Computed values

With r2SCAN, we obtain for Co3Ag2Cu (C2/m) a DOS near EF (about ±0.2 eV) of 0.630 states/eV per atom, a spin polarisation near the Fermi level of -61.08 % and a largest on-site spin moment of 1.894 Bohr magnetons.
With vdW-DF3-opt1, we obtain for NiCu2Al (P4/mmm) a DOS near EF (about ±0.2 eV) of 0.463 states/eV per atom and a mean Fermi velocity ⟨vF⟩ of 5.484 10⁵ m/s.
With MS-B86bl, we obtain for HfZrCTe (P-6m2) a DOS near EF (about ±0.2 eV) of 0.220 states/eV per atom.
With LDA, we obtain for Zr4AuAg (P4/mmm) a DOS near EF (about ±0.2 eV) of 0.617 states/eV per atom.
Calculations on TaTi4VC3 (P3m1) with HSE06 yield a DOS near EF (about ±0.2 eV) of 0.370 states/eV per atom, a spin polarisation near the Fermi level of 19.97 % and a largest on-site spin moment of 0.466 Bohr magnetons.
With r2SCAN, we obtain for SrPtAl3 (I4mm) a DOS near EF (about ±0.2 eV) of 0.414 states/eV per atom, a directionally averaged bare plasma frequency of 5.367 eV, a basal-plane Drude plasma energy ħω_p of 5.479 eV, an intraband plasma frequency ωp (E ∥ c) of 5.138 eV, a bulk resistivity × MFP, directional mean of 13.40 10⁻¹⁶ Ω m² and a product of resistivity and electron mean free path in the ab plane of 12.44 10⁻¹⁶ Ω m².
Calculations on LaNiPdAs2 (I-4m2) (+1.5% biaxial strain in the (110) plane) with HISS yield a DOS near EF (about ±0.2 eV) of 0.255 states/eV per atom, a ΔE vs. the undeformed cell of 4.645 meV/atom and a mean in-plane normal stress in the tension-positive convention of 2.555 GPa.
Calculations on SrPd2Au4 (I4/mmm) with PBEsol yield a DOS near EF (about ±0.2 eV) of 0.370 states/eV per atom, a G_VRH of 39.60 GPa, a Young's modulus (Voigt–Reuss–Hill average) of 107.7 GPa, a C11 of 172.0 GPa, a C12 of 127.2 GPa and a C13 of 84.88 GPa.
Calculations on NiAlGe (F-43m) (uniaxial strain ε = +2.4% along [110]) with MS-PBEl yield a DOS near EF (about ±0.2 eV) of 0.335 states/eV per atom, a mean Fermi velocity ⟨vF⟩ of 8.968 10⁵ m/s, a ΔE vs. the undeformed cell of 3.646 meV/atom and a tension-positive uniaxial stress of 3.577 GPa.
Calculations on dinickel germanide (Ni2Ge) (P63/mmc) (biaxially strained by -1% in the (11-20) plane) with LDA yield a DOS near EF (about ±0.2 eV) of 0.598 states/eV per atom.
Calculations on molybdenum triboride (MoB3) (R-3m) (biaxially strained by +1.6% in the (0001) plane) with SCAN+rVV10 yield a DOS near EF (about ±0.2 eV) of 0.107 states/eV per atom, a ΔE vs. the undeformed cell of 8.687 meV/atom and a mean in-plane normal stress in the tension-positive convention of 9.484 GPa.
Calculations on HfMnAu4 (P4/mmm) (at 4 GPa) with vdW-DF yield a DOS near EF (about ±0.2 eV) of 0.426 states/eV per atom, a spin polarisation near the Fermi level of 10.85 % and a largest on-site spin moment of 4.071 Bohr magnetons.
With r2SCAN+SOC, we obtain for CuAuSn (I4/mmm) (biaxially strained by +1.5% in the (001) plane) a DOS near EF (about ±0.2 eV) of 0.293 states/eV per atom and a mean in-plane normal stress in the tension-positive convention of 1.370 GPa.
With LDA, we obtain for Ti2RhNi (P4/mmm) (lattice parameters set to Sc2RhNi values) a DOS near EF (about ±0.2 eV) of 1.562 states/eV per atom and a mean Fermi velocity ⟨vF⟩ of 2.447 10⁵ m/s.
Calculations on InGa2N2As (Imm2) (+1.5% biaxial strain in the (001) plane, other dimensions held) with PBEsol yield a DOS near EF (about ±0.2 eV) of 0.160 states/eV per atom, a ΔE vs. the undeformed cell of 5.591 meV/atom and a mean in-plane normal stress in the tension-positive convention of 3.611 GPa.
With r2SCAN, we obtain for YAg2In4 (P4/mmm) a DOS near EF (about ±0.2 eV) of 0.399 states/eV per atom.
Calculations on ordered LuZnAl2Si0.5Ge0.5 (Amm2) with r2SCAN yield a DOS near EF (about ±0.2 eV) of 0.457 states/eV per atom.
With WC, we obtain for FeB-type titanium monosilicide (biaxially strained by +0.5% in the (001) plane) a DOS near EF (about ±0.2 eV) of 0.311 states/eV per atom.
Calculations on BaGeO (R-3m) with r2SCAN yield a DOS near EF (about ±0.2 eV) of 0.413 states/eV per atom.
With HSE12, we obtain for Heusler TiCo2Sn (Fm-3m) (remark: doubtful) a DOS near EF (about ±0.2 eV) of 0.176 states/eV per atom, a spin polarisation near the Fermi level of 10.02 % and a largest on-site spin moment of 1.587 Bohr magnetons. Measurements on it find an ordered moment of 1.03 μB (for Co, Moment per Co).
With LDA (VWN), we obtain for TiNb (Fd-3m) a DOS near EF (about ±0.2 eV) of 2.017 states/eV per atom and a mean Fermi velocity ⟨vF⟩ of 3.272 10⁵ m/s.
Calculations on Ba2AgAuAs2 (P-6m2) with HSE06 yield a DOS near EF (about ±0.2 eV) of 0.021 states/eV per atom, a G_VRH of 33.15 GPa, a Young's modulus (Voigt–Reuss–Hill average) of 81.94 GPa, a C11 of 117.4 GPa, a C12 of 38.37 GPa and a C13 of 24.39 GPa.
With AM05+SOC, we obtain for Cu3PS4 (P-43m) a DOS near EF (about ±0.2 eV) of 0.120 states/eV per atom.
Calculations on AgTi4SnC2 (P-6m2) (lattice parameters set to MgTi4SnC2 values) with r2SCAN yield a DOS near EF (about ±0.2 eV) of 0.584 states/eV per atom.
Calculations on Pd8Te (I4/mmm) with rev-vdW-DF2 yield a DOS near EF (about ±0.2 eV) of 1.060 states/eV per atom.
With optB88-vdW, we obtain for YIrCoSi2 (I-4m2) a DOS near EF (about ±0.2 eV) of 0.467 states/eV per atom.
Calculations on InGa3NAs3 (Pm) (+3% biaxial strain in the (010) plane) with r2SCAN yield a DOS near EF (about ±0.2 eV) of 0.056 states/eV per atom, a ΔE vs. the undeformed cell of 19.94 meV/atom and a mean in-plane normal stress in the tension-positive convention of 4.912 GPa.
Calculations on 1T-niobium ditelluride (uniaxial strain ε = -1.5% along [1-100]) with HSE06+D3(BJ) yield a DOS near EF (about ±0.2 eV) of 0.498 states/eV per atom, a mean Fermi velocity ⟨vF⟩ of 5.889 10⁵ m/s, a ΔE vs. the undeformed cell of 1.613 meV/atom and a tension-positive uniaxial stress of -1.608 GPa.
With r2SCAN, we obtain for TiNiAl2 (P4/mmm) a DOS near EF (about ±0.2 eV) of 0.566 states/eV per atom, a mean Fermi velocity ⟨vF⟩ of 4.152 10⁵ m/s, a G_VRH of 85.09 GPa, a Young's modulus (Voigt–Reuss–Hill average) of 212.4 GPa, a C11 of 228.8 GPa and a C12 of 95.92 GPa.
Calculations on MoSi2-type Ti2Pd with GAM yield a DOS near EF (about ±0.2 eV) of 0.770 states/eV per atom, a mean Fermi velocity ⟨vF⟩ of 3.373 10⁵ m/s, a directionally averaged bare plasma frequency of 4.114 eV, a basal-plane Drude plasma energy ħω_p of 4.286 eV, an intraband plasma frequency ωp (E ∥ c) of 3.745 eV and a bulk resistivity × MFP, directional mean of 11.54 10⁻¹⁶ Ω m².
With GAM, we obtain for PtNi2Al3 (P4/mmm) a DOS near EF (about ±0.2 eV) of 0.394 states/eV per atom.
Calculations on HfTiAsP (P-6m2) with r2SCAN yield a DOS near EF (about ±0.2 eV) of 0.305 states/eV per atom.